Computed values

Compound; Symmetry; Case; Method; Remark; Result; measured
Ba2ZrTiO6; I4mm; on the lattice of Pb2ZrTiO6; LDA; -; calculated lowest direct band-gap energy E_dir 2.347 eV; -
monoclinic La₄C₂N₅; C2/m, No. 12; in the unit cell of La₄B₂N₅; r2SCAN+D4; -; calculated E_gap 0.0 eV; -
Al3PAsSb; P3m1; -; LDA; -; CBM effective mass 0.33 m_e; -
Co4SiGe3; R3; -; SevenNet-l3i5 (machine-learned potential); without LO-TO splitting; ω_max(Γ) 366 cm^-1; -
rhombohedral InLiTe₂; R3m, No. 160; -1% biaxial strain parallel to (0001); PBEsol; -; ε_zz (z normal to the (0001) plane) 0.881 %; -
orthorhombic HfZrN; Pmn2₁, No. 31; in the unit cell of ZrTiN; PBE; -; calculated E_gap 0.0 eV; -
monoclinic ZnCd₅S₅Se; P2, No. 3; -; LDA; -; mean atomic volume 24 Å³/atom; -
trigonal CoWGe; P3₁12, No. 151; -; LAK; -; ΔH_f 0.4 eV per atom; -
rhombohedral Zn₃Cd₂Mg₂Se₇; R3m, No. 160; -; SevenNet-0+D3(BJ) (machine-learned potential); -; compression modulus 54 GPa; -
cubic TiSnBa₂O₆; Fm3̄m, No. 225; under biaxial strain of +2% in the (001) plane, other dimensions fixed; PBE0; -; calculated lowest direct band-gap energy E_dir 4.537 eV; -
hexagonal VAs₂; P6₂22, No. 180; in the unit cell of VSi₂; WC; -; DOS within ~0.2 eV of E_F 0.593 states/eV per atom; -
cubic MoTa; Pm3̄m, No. 221; -; MS2; -; mean atomic volume 16 Å³/atom; -
tetragonal ScLaMgO₄; I4mm, No. 107; -; PBE; -; CBM effective mass 0.68 m_e; -
hexagonal MoTiN₂; P6̄m2, No. 187; -; PBE; doubtful: it includes the strain energy of another functional's geometry; ΔH_f -0.9 eV per atom; -
monoclinic ordered Ge₀.₁₂₅Si₀.₈₇₅; C2/m, No. 12; +0.75% biaxial strain parallel to (010); MACE-MPA-0 (machine-learned potential); -; "energy relative to the unstrained structure 1.345 meV atom⁻¹; average in-plane stress (σ_xx + σ_yy)/2 (tensile > 0) 1.338 GPa"; -
Heusler Co2MnGa; Fm-3m; +1.5% uniaxial strain along [110]; PBEsol; -; magnetic moment 1.0 μB/atom; unstrained Co2MnGa (L2_1 full Heusler, Fm-3m): saturation moment per atom = 0.975 μB (single crystal, 50 K, vibrating sample magnetometry)
tetragonal SnInAg₉Au; P4mm, No. 99; -; PET-OMAD-S (machine-learned potential); -; "single-crystal elastic constant C44 37.56 GPa; ν_H 0.376; longitudinal sound velocity v_l (polycrystalline) 3.602 km s⁻¹; transverse acoustic velocity v_T in polycrystalline form 1.608 km s⁻¹; Θ_D (elastic) 207.9 K"; -
PbZnBiCl; P-6m2; +2% biaxial strain in the (0001) plane; rev-vdW-DF2; -; ε_zz (z normal to the (0001) plane) -0.657 %; -
tetragonal Ga₂CaSe₄; I4̄, No. 82; -; PBE; -; compression modulus 22 GPa; -
CrSe2; P-3m1; -; r2SCAN; -; magnetic moment 0.8 μB/atom; -
Sc₂Te₃; -; ultrathin sheet; LDA; -; calculated lowest direct band-gap energy E_dir 1.024 eV; -
monoclinic NiPdGeSi; P2₁/m, No. 11; +4.5% biaxial strain parallel to (001); CHGNet 0.3.0 (machine-learned potential); -; "energy relative to the unstrained structure 8.721 meV atom⁻¹; average in-plane stress (σ_xx + σ_yy)/2 (tensile > 0) 1.873 GPa"; -
orthorhombic Zn₃Sn₂O₅; Imm2, No. 44; -; LAK; doubtful: it includes the strain energy of another functional's geometry; ΔH_f -1.6 eV per atom; -
orthorhombic ZrSiO₄; Pmc2₁, No. 26; -; PBE; -; mean atomic volume 18 Å³/atom; ZrSiO4 (I41/amd): volume = 10.97 Å³/atom (diffraction)
tetragonal ordered In₀.₅Ga₀.₅P₀.₅Sb₀.₅; I4̄m2, No. 119; -; PET-OMAD-S (machine-learned potential); -; ΔH_f -0.1 eV per atom; -
tetragonal HfPbO₂S; P4/mmm, No. 123; at 6 GPa; optB86b-vdW; -; calculated lowest direct band-gap energy E_dir 1.428 eV; -
rock-salt CdTe; Fm3̄m, No. 225; -; revPBE; -; calculated E_gap 0.0 eV; CdTe (zincblende, F-43m): band gap = 1.4 eV
tetragonal PbMgCa₂Ge₂; P4̄m2, No. 115; -2.4% biaxial strain parallel to (110); PBE; -; "energy relative to the unstrained structure 8.704 meV atom⁻¹; average in-plane stress (σ_xx + σ_yy)/2 (tensile > 0) -2.066 GPa"; -
orthorhombic WNbGe₂; Pmmm, No. 47; at 3 GPa; r2SCAN; -; "length of lattice vector a 3.386 Å; cell parameter along the b axis 3.988 Å; unit-cell edge length c 4.699 Å; calculated density 11.04 g cm⁻³; average nearest-neighbour interatomic distance 2.616 Å; mean distance between the germanium site and the 12 closest atoms 2.864 Å"; -
monoclinic ordered PtGe₀.₁₂₅Si₀.₈₇₅; Cm, No. 8; -; PBE; -; DOS within ~0.4 eV of E_F 0.248 states/eV per atom; -
HgPbSSe; Pmm2; -; PBEsol; -; lowest zone-center optical phonon frequency (negative if imaginary) 13.20 cm^-1; -
HfZr2SnO8; Amm2; -1% biaxial strain in the (010) plane; CHGNet 0.3.0 (machine-learned potential); -; "energy relative to the unstrained structure 1.443 meV atom⁻¹; average in-plane stress (σ_xx + σ_yy)/2 (tensile > 0) -2.154 GPa"; -